DFT results

| crystal | space group | functional | calculated E_gap [eV] | experimental value |
|---|---|---|---|---|
| SrAgBi | P63/mmc | HSE06 | 0.0 | - |
| wurtz-stannite CdLi2S4Sn | - | DD-r2SCANH with spin-orbit coupling | 3.8 | band gap = 3.26 eV (powder, diffuse reflectance) |
| RbKLuTaO5 | P4/nmm | r2SCAN | 3.6 | - |
| PtTeCl | P21/c | HSE06 | 1.5 | - |
| intermetallic LuOs2In | Fm-3m | r2SCAN | 0.0 | - |
| calcium rhodium niobium oxide (Ca2RhNbO6) | P21/m | HSE06 | 2.0 | - |
| LiOTeY | P4/nmm | r2SCANh | 2.5 | - |
| cadmium chromium osmium oxide (Cd2CrOsO6) | R3 | r2SCAN | 1.1 | - |
| intermetallic YCo4Al | Cmmm | r2SCAN | 0.0 | - |
| cesium lithium scandium chloride (Cs2LiScCl6) | Fm-3m | HSE06 | 5.4 | - |
| alpha-NaAlO2 | R-3m | r2SCANh | 6.9 | - |
| yttrium indium selenide (YInSe2) | R-3m | HSE06 | 1.2 | - |